First-principles data

| crystal | symmetry | case | functional | remark | result | measured |
|---|---|---|---|---|---|---|
| TiMoAl6 | #12 | Zn_Al (next to 8 Al, 3 Mo and 1 Ti), site fraction 1/18 | DFT (PBEsol) | - | substitution energy 0.19 eV | - |
| ordered WSi1.5Ge0.5 | #38 | (010) surface plane, 4.6 Å thick film | PW91 | - | work function 4.68 eV | - |
| ZrAl3 (zirconium trialuminide) | #69 | - | DFT (PBE) | - | volume 17.5 Å³ per atom | ZrAl3 (I4/mmm): volume 17.28 Å³/atom (diffraction) |
| Hf5ZrN6 | #189 | - | PET-MAD-S 1.6 (machine-learned potential) | without LO-TO splitting | highest zone-center phonon 635 cm⁻¹ | - |
| ordered Sn0.5Si0.5 | #51 | (100) surface plane, slab thickness 4.2 Å, H-passivated | PBE+D3(BJ) | - | ionization energy 4.98 eV | - |
| pyrite-type stannic oxide | #205 | - | PBE+D3 | - | volume 11.7 Å³ per atom | SnO2 (P42/mnm): volume 11.97 Å³/atom (diffraction) |
| A-type lutetia | #164 | (0001) surface plane, 17.3 Å thick film | DFT (PBE) | - | electron affinity 2.67 eV | Lu2O3 (Ia-3): electron affinity 2 eV |
| W14TaMo | I-42m | - | PBE+SOC | doubtful: it includes the strain energy of another functional's geometry | formation energy 0.06 eV per atom | - |